Task: estimate the r2SCAN+D3(BJ)-ATM result for a (11-20)-oriented MgSc2Se surface [R-3m, no. 166] (9.0 Å slab).
Answer: surface energy 1.13 J/m²

Task: estimate the PET-OMAD-S (machine-learned potential) result for neutral antisite Pd on the P sublattice in BaPdP [P2_13, no. 198] (24-atom supercell, elemental reference states).
Answer: formation energy 2.01 eV

Task: estimate the DFT (r2SCAN) result for MgRh4NiIn2 [P4/mmm, no. 123].
Answer: lattice constant a 4.398 Å and lattice constant c 6.224 Å

Experimentally, Ni0.5Mn0.5Al (alloy, Pm-3m) has a saturation moment per atom of 0.385 μB (4 K, vibrating sample magnetometry).
Q: What does HISS give for MnNiAl2 [P4/mmm, no. 123]?
A: The net magnetic moment is 0.81 μB per atom.

Q: What does DFT (r2SCAN) give for a (001)-oriented In2S2Se surface [C2/c, no. 15] (11.9 Å slab)?
A: The electron affinity is 5.22 eV.

Q: What does PET-OMat-S (machine-learned potential) give for a (110)-oriented RbAuC2 surface [P4/mmm, no. 123] (6.3 Å slab)?
A: The surface energy is 0.10 J/m².

Q: What does OFR2 give for a neutral vacant Pd site in Zr3PdZn2 [P4/mmm, no. 123] (24-atom supercell, elemental reference states) (remark: doubtful: it includes the strain energy of another functional's geometry)?
A: The formation energy is 2.28 eV.

Q: What does hybrid DFT (HSE06) give for a neutral vacant O site in K2H2VOF5 [C2/c, no. 15] (calculated in a cell of 44 atoms)?
A: The mean outward shift of the defect site's first shell of neighbours is -0.637 Å and the largest shift of a host atom is 0.660 Å.